Computed values

| formula | space group | system | method | remark | result | observed |
|---|---|---|---|---|---|---|
| hexagonal wolfram (W) | P6/mmm, no. 191 | - | r²SCAN | doubtful: the cell is unstable against strain in DFT | C11 321.1 GPa; C12 400.7 GPa; C13 117.8 GPa; C33 704.6 GPa; C44 -104.0 GPa | - |
| wurtzite ZnS | P63mc | +1% biaxial strain in the (0001) plane | GGA-PBEsol | without LO-TO splitting | ω_max(Γ) 335 1/cm | unstrained ZnS (F-43m): highest zone-centre phonon = 277 cm⁻¹ (Raman scattering at room temperature) |
| tetragonal SrRh2P2 | I4/mmm, no. 139 | - | PET-OMAD-S (machine-learned potential) | - | bulk modulus B 82 GPa | - |
| cubic sodium iodide (NaI) | Fm-3m, no. 225 | pressurized to 1 GPa | GGA-PBEsol | - | bulk modulus B 22 GPa | NaI (NaCl structure, Fm-3m) at ambient pressure: bulk modulus = 15.1 GPa (298 K, adiabatic) |
| cubic scandium trialuminide (ScAl3) | Pm-3m, no. 221 | cell parameters taken from ScPt3 | GGA-PBE | - | mean density of states in a window of roughly ±0.2 eV centred on E_F 0.289 states/eV per atom; mean carrier speed at the Fermi energy 8.096 10⁵ m/s | - |
| hexagonal WNbAlC | P-6m2, no. 187 | - | GGA-PBEsol | - | C33 340.1 GPa; C44 155.2 GPa; Poisson's ratio from the Hill-averaged bulk and shear moduli 0.238; polycrystalline longitudinal sound velocity 6.292 km/s; transverse acoustic velocity v_T in polycrystalline form 3.688 km/s; Debye characteristic temperature from elastic data 509.2 K | - |
| cubic MgNiAs | F-43m, no. 216 | - | LDA | without LO-TO splitting | ω_max(Γ) 297 1/cm | - |
| CaGaSiH | P3m1 | -3% biaxial strain in the (0001) plane | GGA-PBEsol | without LO-TO splitting | ω_max(Γ) 1154 1/cm | - |